First-principles data

CdI2-type HfSe2 (+3.38% shear strain between [11-20] and [1-100]) was studied in evGW@r2SCAN, where its calculated minimum direct energy gap equals 2.434 eV. Experiment gives unstrained HfSe2 (1T, P-3m1) a smallest direct gap of 2.02 eV (reflectivity).

AgAu3Ga4O8 [R-3m] was studied in evGW@r2SCAN, where its calculated minimum direct energy gap equals 1.521 eV.

K3Mg2F7 [I4/mmm] (-3% biaxial strain in the (001) plane) was studied in hybrid DFT (HSE06), where its calculated minimum direct energy gap equals 9.499 eV.

Within HSE06+D3(BJ), C10H18Br2N4S2Sn [P-1] (at 3 GPa) is found to have a calculated minimum direct energy gap of 4.600 eV.

LiIrSn2O6 [R3] (on the lattice of LiIrPb2O6) was studied in HISS, where its calculated minimum direct energy gap equals 2.513 eV.

Within GW (G0W0 from r2SCAN), ε-Bi2O3 (+2% uniaxial strain along [100], other dimensions held) is found to have a calculated minimum direct energy gap of 3.252 eV and a median of the optical transition energies of 7.064 eV. Measurements on unstrained Bi2O3 (β, tetragonal, P-421c) find a band gap of 2.58 eV.

SrMg2Te3 [P-3m1] was studied in DFT-PBEsol, where its calculated minimum direct energy gap equals 1.677 eV.

Within DFT (r2SCAN), ScBiO4 [Cmmm] (+1% biaxial strain in the (010) plane, other dimensions held) is found to have a calculated minimum direct energy gap of 0.469 eV.

Within GLLB-SC, α-Al4SiC4 (at 1.5 GPa) is found to have a calculated minimum direct energy gap of 3.024 eV. Experiment gives Al4SiC4 (hexagonal wurtzite-type Al4SiC4, P63mc) at ambient pressure a smallest direct gap of 3.2 eV (phase modulated spectroscopic ellipsometry).

AuCl3 [P2_1/c] (+1.5% shear strain between [001] and [010]) was studied in M08-HX, where its calculated minimum direct energy gap equals 5.255 eV and its median of the optical transition energies equals 11.24 eV.

Pb2HfZrO6 [Fm-3m] was studied in DFT-PBEsol, where its calculated minimum direct energy gap equals 2.358 eV.

Within HSE06+D3(BJ), InGeS3 [C2/m] is found to have a calculated minimum direct energy gap of 1.775 eV.

Sr2Cd2As3 [C2/m] was studied in DFT (r2SCAN), where its calculated minimum direct energy gap equals 0.520 eV.

ordered AsSbSe1.5Te1.5 [P2/m] was studied in HSE06+D3(BJ), where its calculated minimum direct energy gap equals 0.413 eV and its harmonic average of the effective mass of holes over crystal directions equals 0.202 m₀.

Within r2SCAN50, ordered In0.75Ga0.25As [Amm2] is found to have a calculated minimum direct energy gap of 2.981 eV. In the lab, In0.75Ga0.25As (alloy, F-43m) shows a band gap of 0.57 eV (12 K, band-to-band photoluminescence peak).

Within hybrid DFT (HSE06), In6GaSb7 [R3] is found to have a calculated minimum direct energy gap of 0.335 eV.

WCl6 [P-31m] was studied in r2SCAN+SOC, where its calculated minimum direct energy gap equals 1.795 eV.

Within HSE06+D3(BJ), ZrW2Se8 [P-3m1] is found to have a calculated minimum direct energy gap of 0.828 eV.

Within rVV10, C4OS5 [Pc] (at 4 GPa) is found to have a calculated minimum direct energy gap of 1.422 eV.

Within r2SCAN-L, C13H12N2O2 [P-1] (at 2 GPa) is found to have a calculated minimum direct energy gap of 2.183 eV.

Within hybrid DFT (HSE06), Na2PtS2 [Immm] (+1.6% uniaxial strain along [010], other dimensions held) is found to have a calculated minimum direct energy gap of 2.665 eV, a harmonic average of the effective mass of holes over crystal directions of 1.056 m₀, an E_strain of 1.081 meV atom⁻¹ and an axial stress under uniaxial loading (tensile positive) of 1.289 GPa.

Within hybrid DFT (HSE06), ZnS [P6_3mc] (at 2.5 GPa) is found to have a calculated minimum direct energy gap of 3.554 eV. In the lab, ZnS (cubic, F-43m) at ambient pressure shows a band gap of 3.67 eV (298 K).

Within DFT-PBEsol, delafossite AgAlO2 [R-3m] is found to have a calculated minimum direct energy gap of 2.829 eV.

Rb2KCu3As2 [R-3m] was studied in vdW-DF3-opt2, where its calculated minimum direct energy gap equals 1.368 eV.